3C-SiC in F-43m (-2% uniaxial strain along [110]) was studied in GFN1-xTB (tight binding), where its energy relative to the unstrained cell equals 5.071 meV/atom and its uniaxial stress, positive in tension equals -7.246 GPa. Within PW91, La₄Bi₃Sb in Pm3̄m (remark: doubtful: it includes the strain energy of another functional's geometry) is found to have an energy of mixing from LaSb and LaBi in the Fm-3m structure of 2.514 meV/atom. RuTi in Pm3̄m (at the lattice parameters of RuAl) was studied in DFT (PBEsol), where its elastic constant C44 equals 114.7 GPa, its Drude plasma energy (mean over directions) equals 5.504 eV, its resistivity times mean free path, ρλ (mean over directions) equals 12.68 10⁻¹⁶ Ω m², its Poisson's ratio (Hill average) equals 0.305, its longitudinal speed of sound in a polycrystal equals 7.274 km/s and its transverse speed of sound in a polycrystal equals 3.850 km/s. In experiments on Li (Im-3m), the bulk modulus is 13.3 GPa (single crystal, from single-crystal elastic constants). face-centered cubic lithium was studied in PET-OMAD-S (machine-learned potential), where its bulk modulus equals 13 GPa.